| formula | space group | theory | remark | E_form [eV/atom] | observed |
|---|---|---|---|---|---|
| MgIrRuMnC | Pmmm | DFT (PBEsol) | not the ground state | -0.06 | - |
| MoTlF6 | Fm-3m | DFT (r2SCAN) | - | -2.53 | - |
| rhombohedral AgCu2Bi4 | R-3m | PET-OMat-S (machine-learned potential) | - | 0.12 | - |
| orthorhombic RuPtCu2Al2 | Fmm2 | BLYP | doubtful: it includes the strain energy of another functional's geometry | -0.12 | - |
| hexagonal silicon diselenide (SiSe2) | P6_3/mmc | DFT-LDA | - | 0.01 | SiSe2 (Ibam): formation enthalpy -180 kJ/mol (298 K, thermochemical tables) |
| tetragonal Ag3BiGa2Se6 | I-4 | PET-MAD-S 1.6 (machine-learned potential) | - | -0.41 | - |
| tetragonal potassium trichlorocuprate(I) (K2CuCl3) | I4/mmm | DFT (r2SCAN) | - | -1.51 | - |
| verbeekite (palladium diselenide) | - | RPA@r2SCAN | - | -0.31 | - |